Computed values

crystal  space group  case  functional  cell volume per atom [Å3/atom]  experimental value
LaAs₂  P2₁/m  -  AM05  24  LaAs2 (Cc): volume 24.90 Å³/atom (295 K, diffraction)
Nb₅TaAs₂P₄  P1  -  PET-MAD-S 1.6 (machine-learned potential)  16  -
AlPdSrSi₂  I-4m2  -  BEEF-vdW  19  -
YInGa2N4  P3m1  -  r²SCAN  14  -
Bi₂Mn₂Sr  I4/mmm  at 0.5 GPa  HSE06  29  -
SnPbO₃  R-3  at 6 GPa  MS0  15  SnPbO3 (Fd-3m) at ambient pressure: volume 15.39 Å³/atom (diffraction)
Cu5InTe  P4/mmm  -  PBEsol  15  -
Na3Li3TePo2  Imm2  +0.75% uniaxial strain along [001]  PBEsol+D3(BJ)  27  -
Al₃RuHf₂  R-3m  -  rev-vdW-DF2  17  -
tetragonal zircon VBiO₄  I4₁/amd  +0.8% biaxial strain in the (001) plane  LDA  14  unstrained VBiO4 (I41/amd): volume 14.63 Å³/atom (diffraction)
KCd4Sb3  P4/mmm  -  MS0  31  -
Zn₃Rh₆NbHf₂  Immm  -  PET-OMat-S (machine-learned potential)  15  -
GePbSi₂C₃Sn  Cm  -  HSE06  16  -
Cd₅SSe₄  R3m  -  Stillinger-Weber (force field)  27  -
ZnAu₆Mo  P4/mmm  -  r²SCAN+rVV10  17  -
Al₄MgSr  P6/mmm  -  HISS  22  -
Al₂InB₂As₅  Imm2  -  PBEsol  19  -
CaAg2SnSe4  I-4  -  r²SCAN  30  -
ZrScN₂  R-3m  -  r²SCAN  12  -
SiSO  I2₁2₁2₁  -  PET-OMAD-S (machine-learned potential)  18  -
Ti₃Te₂  I4/mmm  -  r²SCAN+D3(BJ)  22  -
Cu₂PtMg  P4/mmm  -  WC  13  -
Ru₇Mo  P-6m2  -  BEEF-vdW  14  -
brownmillerite In₂Sr₂O₅  Ima2  +1.6% uniaxial strain along [100]  PBEsol  16  unstrained In2Sr2O5 (Ima2): volume 15.46 Å³/atom (diffraction)
Cu₂YLaS₄  P-3m1  -0.75% biaxial strain in the (11-20) plane  PBEsol  27  -
AlZn₃  Pm-3m  -  r²SCAN  15  -
Ca₃Sb₂S₄Te₂  R-3m  +1.5% biaxial strain in the (0001) plane  MACE-MPA-0+D3(BJ) (machine-learned potential)  26  -
CdZn3Se2Te2  Cm  +1.2% biaxial strain in the (001) plane  PET-MAD-S 1.6+D3(BJ) (machine-learned potential)  27  -
GaCuY₂  Fm-3m  -  rSCAN  22  -
PdPtAgHf  Pmmm  -  r²SCAN  17  -
SiO₂  P1  -  r²SCAN  17  volume 14.74 Å³/atom (diffraction)
SnPb  P-6m2  -  r²SCAN  39  -